Mo<sub>2</sub>SSe<sub>2</sub>Te (P3m1), (0001) in-plane biaxial strain of -0.8% by PBE+D3(BJ) → cell volume per atom 20 Å3/atom
MnCdTe<sub>2</sub> (R3m) by PET-OMat-S (machine-learned potential) (remark: not the ground state) → cell volume per atom 34 Å3/atom
Sn<sub>2</sub>GeSiO<sub>8</sub> (P2/m) by PBEsol → cell volume per atom 10 Å3/atom
CO<sub>2</sub> (P6<sub>2</sub>22) by LDA → cell volume per atom 8 Å3/atom; vs measured: CO2 (Pa-3): volume = 14.82 Å³/atom (150 K, diffraction)
HfZr<sub>2</sub>Ca<sub>3</sub>O<sub>9</sub> (P-3m1) by PBE → cell volume per atom 14 Å3/atom
Al3PAs2 (Imm2) by PBEsol+D3(BJ) → cell volume per atom 22 Å3/atom
Fe3Co5 (Pmm2), +0.75% uniaxial strain along [001] by MACE-MPA-0 (machine-learned potential) → cell volume per atom 12 Å3/atom
MoTiK<sub>2</sub>S<sub>6</sub> (P4/mmm), at p = 6 GPa by r2SCAN → cell volume per atom 20 Å3/atom